Calculated properties

We ran r²SCAN on a neutral Al vacancy in Al4SiC4 (P63mc) (Al-rich) and found that its formation energy is 3.93 eV.
We ran HSE on lead tungsten oxide (Pb2WO5) (C2/m, no. 12) and found that its volume is 18.3 Å³ per atom.
We ran the study of a defect (r²SCAN, against HSE06's band edges, with one trapped carrier's self-interaction removed) on F_i in cadmium beryllium selenide (CdBe2Se3) (Fdd2, no. 43) and found that its defect's formation energy in mid-gap, under the growth that favours it is 1.44 eV and its interstitial's formation energy in mid-gap, from its element is -2.88 eV.
We ran rev-vdW-DF2 on CdI2-type ZrSe2 (remark: without spin-orbit coupling) and found that its theoretical band gap is 0.16 eV. In the lab, it shows a band gap of 1.2 eV (1T).
When a (201)-oriented surface of Mg2In5 intermetallic (C2/c, no. 15) is calculated with r²SCAN (remark: on (201), N next to In and Mg, H to Mg), the energy of NH3's fragments side by side in r2SCAN is -0.18 eV.
When yttrium magnesium oxide (Y3MgO) (Pm-3m, no. 221) is calculated with r²SCAN+rVV10, the volume is 22.4 Å³ per atom.
We ran r²SCAN+rVV10 on a Sc5Sb4Se(105) slab (Immm, no. 71) and found that its surface energy is 0.69 J/m².
We ran RPBE on LiPt7 intermetallic (Fm-3m, no. 225) (compare: mixture) and found that its band gap in RPBE is 0.00 eV.
We ran r²SCAN on FeCo2Ga3 (P4/mmm) and found that its bulk modulus is 155 GPa.
When Tm3O4Cl (Cmcm, no. 63) is calculated with r²SCAN+rVV10, the density is 7.96 g/cm³ and the energy above competing phases is 26 meV/atom.
When a TlInS2-III(0001) slab (P63/mmc, no. 194) is calculated with r²SCAN+rVV10, the surface energy is 0.34 J/m².
When interstitial Ni in In4SbAs3 (P-43m) is calculated with the study of a defect (r²SCAN+rVV10, against HSE06's band edges), the defect's formation energy in mid-gap, under the growth that favours it is 1.58 eV and the interstitial's formation energy in mid-gap, from its element is 1.26 eV.
When C15 ZrCo2 (Fd-3m) is calculated with r²SCAN, the magnetic moment is 0.67 μB per atom.
We ran r²SCAN on copper niobium oxide (Cu8Nb8O23) (Pm, no. 6) (no spin) and found that its formation energy is -2.08 eV per atom.
When palladium scandium indium fluoride (PdSc8In7F48) (P-1, no. 2) is calculated with r²SCAN (remark: the magnetic order is undecided), the largest atomic moment is 0.64 μB, the magnetisation is 0.01 T and the lead of parallel spins over the best other order is 0.0 meV per magnetic atom.
We ran r²SCAN on scandium platinum silicide (Sc2PtSi) (Amm2, no. 38) and found that its bulk modulus is 115 GPa.